GGA-PBEsol predicts that Hf5Co in Cmmm, No. 65 has a density of 13.81 g/cm³, a mean distance to the nearest neighbour of 2.780 Å, a lattice constant a of 3.182 Å, a lattice constant b of 14.49 Å, a lattice constant c of 4.963 Å and a mean distance from the Hf site to its first shell of neighbours of 3.047 Å.
mBJ predicts that tetragonal strontium nickel tungstate has a net moment of 0.2 μB per atom.
HSE gives Ni3Au3Ga2 in Pmmm, No. 47 a density of states within about 0.2 eV of the Fermi level of 0.294 states/eV per atom, a shear modulus (Hill average) of 39.84 GPa, a Young's modulus (Hill average) of 110.5 GPa, a Poisson's ratio (Hill average) of 0.387, a longitudinal speed of sound in a polycrystal of 4.000 km/s and a transverse speed of sound in a polycrystal of 1.721 km/s.
PET-MAD-S 1.6+D3(BJ) (machine-learned potential) predicts that C2As2F12N2Te4 in P21/c (at 2 GPa) has a volume of 17 Å³ per atom.
SevenNet-l3i5 (machine-learned potential) predicts that Cr2TiTa2C5 in R3m, No. 160 has a volume of 10 Å³ per atom.
HSE gives Hf3Pt2PdAl3 in P-62m, No. 189 an energy of formation of -1.1 eV per atom.
GGA-PBEsol predicts that B6P3BiSb2 in P3m1, No. 156 has a theoretical band gap of 0.0 eV.
r²SCAN predicts that wurtzite manganese sulfide (remark: not the ground state) has a largest spin moment on one atom of 4.378 μB. Experimentally, MnS (P63mc) has an ordered moment of 5 μB (wurtzite, for Mn).
TM gives BeCdO2 in I-42d a volume of 10 Å³ per atom.
optB88-vdW predicts that Rb4IrS4 in C2/m, No. 12 (remark: not the ground state; doubtful: it includes the strain energy of another functional's geometry) has an energy of formation of -0.9 eV per atom.
PET-OMAD-S (machine-learned potential) gives Sc2Ni2Zn in Immm, No. 71 (biaxial ε∥ = -2.25%, (010) plane) an energy relative to the unstrained cell of 8.359 meV/atom and a mean in-plane stress, positive in tension of -3.891 GPa.
HSE predicts that Ga4C2SSe in I-4, No. 82 has an energy of formation of -0.2 eV per atom.
rVV10 gives C2H7N3O2 in P-1, No. 2 (biaxial ε∥ = -2.4%, (010) plane) a volume of 8 Å³ per atom. Measurements on unstrained C2H7N3O2 (P-1) find a volume of 7.98 Å³/atom (293 K, diffraction).
HSE predicts that Ca3SnF2 in Cmcm (at 1 GPa) has a lattice constant a of 8.961 Å, a lattice constant b of 11.55 Å, a lattice constant c of 5.256 Å, a density of 3.380 g/cm³, a mean distance to the nearest neighbour of 2.453 Å and a shortest distance from Sn to its first shell of neighbours of 3.317 Å.
optPBE-vdW gives Na2VS2F in C2/m, No. 12 ([010], [100] shear strain component = +3.38%) a net moment of 0.0 μB per atom.
HSE predicts that TaV7 in I4/mmm, No. 139 (P = 4 GPa) has a volume of 13 Å³ per atom.
WC gives MgZrPdCd in F-43m, No. 216 a theoretical band gap of 0.0 eV.
GGA-PBEsol predicts that Sr2LiZn2Sb3 in P63/mmc, No. 194 (P = 0.5 GPa) has a volume of 26 Å³ per atom.
GGA-PBEsol gives PtTi4Al5 in P4/m a volume of 16 Å³ per atom.
MACE-MPA-0 (machine-learned potential) predicts that PtAl2SnO6 in R3, No. 146 has a shear modulus (Hill average) of 28.17 GPa, a Young's modulus (Hill average) of 79.85 GPa, an elastic constant C11 of 276.1 GPa, an elastic constant C12 of 160.1 GPa, an elastic constant C13 of 94.40 GPa and an elastic constant C33 of 226.8 GPa.
r²SCAN gives ScIrNiGe2 in I-4m2, No. 119 a density of states within about 0.2 eV of the Fermi level of 0.640 states/eV per atom.
PBEsol+DMFT gives La2CrIr3P4 in P-4m2 a theoretical band gap of 0.0 eV.
HSE gives La2MnPt3As4 in P-4m2, No. 115 (↑↓↑↓ spin stacking of (001) planes) a density of states within about 0.4 eV of the Fermi level of 0.243 states/eV per atom and a largest spin moment on one atom of 4.290 μB.
PET-MAD-S 1.6 (machine-learned potential) predicts that Ga3Al5N7P in P3m1, No. 156 (remark: without LO-TO splitting) has a top optical phonon of 829 cm⁻¹.
GGA-PBEsol predicts that Pb2Hg6Se4Te3S in Fmm2, No. 42 has an energy of formation of -0.2 eV per atom.
MACE-MPA-0 (machine-learned potential) predicts that Ta3HgN in Cmcm, No. 63 (remark: without LO-TO splitting) has a top optical phonon of 490 cm⁻¹.
r2SCAN+SOC gives Nb3GaN in Cmcm (+0.8% biaxial strain in the (001) plane) a density of states within about 0.2 eV of the Fermi level of 0.463 states/eV per atom.
MACE-MPA-0 (machine-learned potential) gives MoTiS2Se2 in P-6m2, No. 187 (remark: doubtful: it includes the strain energy of another functional's geometry) an energy of formation of -0.9 eV per atom.
r²SCAN gives W3Sn in Pm-3n, No. 223 an energy of formation of 0.4 eV per atom.
r²SCAN predicts that CeAuGe in P63mc, No. 186 (remark: doubtful: the average over energy may be far from the value at the Fermi level itself, and can even change the other way) has a density of states within about 0.2 eV of the Fermi level of 2.841 states/eV per atom.
PBEsol+D3 gives C6N6O3 in P21, No. 4 (biaxial ε∥ = +1.5%, (001) plane) (remark: doubtful: the cell may not be fully relaxed) a mean electron mass of 2.82 electron masses.
r²SCAN predicts that CoNiAl in P3m1, No. 156 (remark: doubtful) has a bulk modulus of 157 GPa.